[PBEsol] cubic thorium hexaboride [Pm-3m], (311)-oriented surface, 6.2-Å-thick slab: computed band gap = 0.00 eV; vs experiment: bulk ThB6 (CaB6 type, Pm-3m): band gap = 0 eV (a metal, no gap)
[PBE+D3(BJ)] trigonal MgZn2O3 (magnesium zinc oxide) [P3m1]: computed smallest direct gap = 1.220 eV; vs experiment: MgZn2O3 (alloy, P63mc): band gap = 3.99 eV (film, optical transmission)
[AM05] monoclinic niobium diarsenide [C2/m], (100)-oriented surface, 12.2-Å-thick slab: work function = 4.43 eV
[PBEsol] monoclinic HfMoNi2Si8 (hafnium molybdenum nickel silicide) [P2/m]: formation energy = -0.32 eV per atom
[r2SCAN] orthorhombic HfWO4 (hafnium tungsten oxide) [Cmmm]: formation energy = -2.75 eV per atom
[r2SCAN] hexagonal Zr3MoN4 (zirconium molybdenum nitride) [P-6m2]: density of states within about 0.2 eV of the Fermi level = 0.525 states/eV per atom
[HSE06] Ga6P5As [P3m1], Ge substituting for P (site 5 of 5), 5% Ge (remark: doubtful): net spin moment of the cell = 0.000 μB, largest spin moment on one atom = 0.000 μB
[SevenNet-0 (machine-learned potential)] triclinic Al5In3O12 (aluminum indium oxide) [P1]: formation energy = -2.40 eV per atom